Calculated properties

PET-OMat-S (machine-learned potential) gives ZrPdGa (P6̄m2, hexagonal) an elastic stiffness coefficient c44 of 40.96 GPa, a ν_H of 0.337, an aggregate compressional wave velocity V_P of 4.527 km/s, a transverse acoustic velocity v_T in polycrystalline form of 2.245 km/s and a Debye temperature (elastic) of 288.9 K.
PBEsol gives In₆NP₂As₃ (P3m1, trigonal) (+2% (0001) biaxial strain) an E_strain of 7.389 meV atom⁻¹ and a mean in-plane normal stress in the tension-positive convention of 2.334 GPa.
SevenNet-0+D3(BJ) (machine-learned potential) gives Na₂TeCl₄I₂ (I4/m, tetragonal) a V/N of 32.0 Å³/atom.
PET-OMat-S (machine-learned potential) gives Cd₂Hg₂ZnSe₅ (R3m, rhombohedral) a lowest zone-centre optic mode frequency (negative when imaginary) of 19.81 cm⁻¹.
r²SCAN gives Pb₂ZnO₃ (Immm, orthorhombic) a lowest zone-centre optic mode frequency (negative when imaginary) of -151.2 cm⁻¹.
r²SCAN+D3(BJ) gives P (Amm2) a longest center-to-vertex distance in the P coordination polyhedron of 2.332 Å.
TASK gives SiBiTe₃ (P3̄1m, trigonal) a hole conductivity effective mass (directional harmonic mean) of 0.961 mₑ.
Experiment gives unstrained BN (hexagonal layered (h-BN), P63/mmc) a highest zone-centre phonon of 1365 cm⁻¹ (powder, Raman spectroscopy). rev-vdW-DF2 predicts that boron nitride (BN) (P6̄m2, hexagonal) (-1.5% [11̄00] uniaxial strain) (remark: without LO-TO splitting) has a maximum zone-center phonon frequency (no LO-TO splitting) of 1387 cm⁻¹.